Compound  Space group  Case  Theory  Total magnetic moment per atom [Bohr magnetons per atom]  measured
iron phosphate (FePO4)  Cmcm  -  PBE  0.81  -
intermetallic Co3Al  Immm  -  PBE  1.10  -
Li4Fe3NiO8  R-3m  -  WC  0.33  -
AgPd2FeO4  C2/m  -3% biaxial strain in the (001) plane, other dimensions held  PBE  0.22  -
intermetallic La4NiCd  F-43m  -  PBE  0.00  -
NiAs-type chromium antimonide  P6_3/mmc  in the ferromagnetic phase  PBEsol  1.30  -
intermetallic Cu2CoNi  Fm-3m  P = 6 GPa  LDA  0.42  -
ordered MnNi2In0.5Ga0.5  R-3m  -  r²SCAN  1.16  MnNi2In0.5Ga0.5 (alloy, Fm-3m): saturation moment per atom 1.034 μB (6 K, SQUID magnetometry)